DFT results

Formula & Space group & Case & Functional & Result & expt. \\
\hline
SnCu$_3$ & P6$_3$/mmc & - & r2SCAN & lattice constant a 5.529 Å; lattice constant c 4.257 Å & - \\
theta-Al$_2$O$_3$ & C2/m & $\mathrm{Ge_{Al}}$ center (4-fold site), with 12.5% germanium & PBE & lattice constant a 12.03 Å; lattice constant b 2.949 Å; lattice constant c 5.846 Å; mean distance from the doped site to its 4 nearest neighbours 1.913 Å; change in volume per atom 3.608 % & - \\
t-ZrO$_2$ & - & $\mathrm{Bi_{Zr}}$ center, sublattice concentration 1/8 & PBE & lattice constant a 3.655 Å; lattice constant c 5.352 Å; mean distance from the doped site to its 4 nearest neighbours 2.223 Å; change in volume per atom 3.192 % & - \\
Mo2S3Se & Pmn21 & - & PBE+D3(BJ) & lattice constant a 3.180 Å; lattice constant b 5.503 Å; lattice constant c 12.27 Å; density 5.680 g/cm³; mean distance to the nearest neighbour 2.419 Å; mean spacing of the layers 6.132 Å & - \\
brucite-type H$_2$CdO$_2$ & - & - & PBE+D3(BJ) & lattice constant a 3.553 Å; lattice constant c 4.583 Å & a = 3.47 Å (brucite) \\
GeSi$_3$C$_3$Sn & P3m1 & $\mathrm{Al_{Si}}$ center (next to 1 C), sublattice concentration 1/12 & PBE & lattice constant a 3.374 Å; lattice constant c 11.60 Å; mean distance from the doped site to its nearest neighbour 1.914 Å; change in volume per atom 0.082 % & - \\
TiZrHf$_2$Si$_8$ & Pm & $\mathrm{Ga_{Si}}$ center (site 6 of 8), sublattice concentration 1/16 & LDA & lattice constant a 7.226 Å; lattice constant b 3.613 Å; lattice constant c 7.288 Å; mean distance from the doped site to its 8 nearest neighbours 2.679 Å; change in volume per atom 0.463 % & - \\
RuRh3Ni2 & C2/m & - & PBEsol & lattice constant a 4.558 Å; lattice constant b 7.834 Å; lattice constant c 4.492 Å; density 11.61 g/cm³; mean distance to the nearest neighbour 2.575 Å; β of the conventional cell 109.9 ° & - \\
YCuOS & R3m & - & PBEsol & lattice constant a 3.814 Å; lattice constant c 15.02 Å; density 5.277 g/cm³; mean distance to the nearest neighbour 2.207 Å; shortest distance between two atoms 2.204 Å & - \\
Mn$_3$MgTe$_4$ & P$\bar{4}$m2 & - & PBEsol & lattice constant a 4.390 Å; lattice constant c 12.47 Å & - \\
β-TaNO & P21/c & C substituting for N, 1 in 8 & PBE & lattice constant a 5.022 Å; lattice constant b 5.090 Å; lattice constant c 5.221 Å; mean distance from the doped site to its 4 nearest neighbours 2.155 Å; change in volume per atom 0.694 % & - \\
KRb3Se2Br6Cl6 & R3m & Sb substituting for Se (site 2 of 2), 1 in 4 & PBE+D3(BJ) & lattice constant a 7.324 Å; lattice constant c 35.47 Å; mean distance from the doped site to its 6 nearest neighbours 2.605 Å; change in volume per atom 1.254 % & - \\
InAl$_2$P$_2$As & Cm & - & PBE & lattice constant a 21.05 Å; lattice constant b 4.042 Å; lattice constant c 7.015 Å; β of the conventional cell 109.5 ° & - \\
CuLaOS & P4/nmm & $\mathrm{As_{S}}$ center, with 25% arsenic & PBE & lattice constant a 4.015 Å; lattice constant c 8.673 Å; mean distance from the doped site to its 4 nearest neighbours 2.450 Å; change in volume per atom 2.347 % & - \\
ZnTe & - & (10$\bar{1}$0) thin film, ~11 Å thick & PBEsol & lattice constant a 4.269 Å; lattice constant b 7.029 Å; mean distance to the nearest neighbour 2.580 Å; height between the outermost atoms 9.148 Å & - \\
SnCoCu$_2$S$_4$ & I$\bar{4}$2m & - & r2SCAN & lattice constant a 5.375 Å; lattice constant c 10.72 Å & a = 5.402 Å (tetragonal) \\
Ga5P3As2 & R3m & Si substituting for Ga (site 2 of 5), 1 in 15 & PBE & lattice constant a 3.973 Å; lattice constant c 48.21 Å; mean distance from the doped site to its 4 nearest neighbours 2.365 Å; change in volume per atom 0.089 % & - \\
β-MoTe$_2$ & - & - & PBE+D3(BJ) & lattice constant a 6.331 Å; lattice constant b 3.461 Å; lattice constant c 13.20 Å; density 8.085 g/cm³; mean distance to the nearest neighbour 2.722 Å; β of the conventional cell 94.12 ° & a = 6.328, b = 3.475, c = 13.861 Å (1T' monoclinic, single crystal, synchrotron XRD, on the paper's own axes), density 7.67 g/cm³ (β, monoclinic) \\
Ni$_2$CoSi$_6$ & Immm & - & PBEsol & lattice constant a 3.779 Å; lattice constant b 5.350 Å; lattice constant c 11.32 Å; density 5.005 g/cm³; mean distance to the nearest neighbour 2.302 Å; shortest distance between two atoms 2.295 Å & - \\
TiSi & Cmmm & - & PBE & lattice constant a 3.656 Å; lattice constant b 4.192 Å; lattice constant c 3.810 Å; density 4.320 g/cm³; mean distance to the nearest neighbour 2.640 Å; shortest distance between two atoms 2.640 Å & TiSi (yeite, FeB type, Pnma): density 4.24 g/cm³ (single crystal, calculated from EBSD cell and empirical formula) \\
Si4Ge3C & P-43m & - & PBEsol & lattice constant a 5.232 Å & - \\
BN & P$\bar{6}$m2 & - & rev-vdW-DF2 & lattice constant a 2.511 Å; lattice constant c 6.477 Å; density 2.331 g/cm³; mean distance to the nearest neighbour 1.449 Å; mean spacing of the layers 3.239 Å & a = 2.504, c = 6.661 Å (α, hexagonal); BN (cubic (β), F-43m): density 3480 kg/m³ \\
NiPt$_3$Si$_4$ & Pm & $\mathrm{Sb_{Si}}$ center (next to 2 Ni, 4 Pt and 2 Si), with 12.5% antimony & PBEsol & lattice constant a 5.551 Å; lattice constant b 3.594 Å; lattice constant c 5.931 Å; mean distance from the doped site to its 8 nearest neighbours 2.698 Å; change in volume per atom 4.528 % & - \\
rock-salt KCl & Fm-3m & - & PBE & lattice constant a 6.352 Å; density 1.932 g/cm³; mean distance to the nearest neighbour 3.176 Å; shortest distance between two atoms 3.176 Å & a = 6.29 Å (face-centered cubic, powder), density 1.99 g/cm³ (sylvine, cubic) \\